Calculated properties

| Crystal | Space group | System | Functional | Result | measured |
|---|---|---|---|---|---|
| HgMoO4 | #15 | - | mTASK | calculated min. direct gap 3.374 eV | - |
| B2PAs | #26 | - | DFT (r2SCAN) | lowest zone-center optical phonon frequency (negative if imaginary) 146.2 cm-1 | - |
| MgZn2O3 | P-3m1 | - | hybrid DFT (HSE06) | calculated min. direct gap 3.701 eV | MgZn2O3 (alloy, P63mc): band gap = 3.99 eV (film, optical transmission) |
| InGaBP3 | #186 | -3% equibiaxial strain in (0001) | optB88-vdW | calculated band-gap energy 0.00 eV | - |
| WIr3O8 | #148 | - | DFT-PBEsol | elastic tensor component C33 458.7 GPa; elastic tensor component C44 159.3 GPa; Poisson's ratio (Voigt–Reuss–Hill average) 0.301; polycrystalline longitudinal sound velocity 6.431 km s⁻¹; isotropic aggregate VS 3.433 km s⁻¹; Debye temperature from elastic constants 534.7 K | - |
| Rb2Ag2ThO4 | C2/m | - | DFT-PBEsol | static k value 10.5 | - |
| Hg4S3Se | #156 | - | DFT (r2SCAN) | V/N 26.9 Å3/atom | - |
| CdZnTe2 | Pmm2 | -1% biaxial strain in the (001) plane | DFT (r2SCAN) | lowest zone-center optical phonon frequency (negative if imaginary) 27.48 cm-1 | - |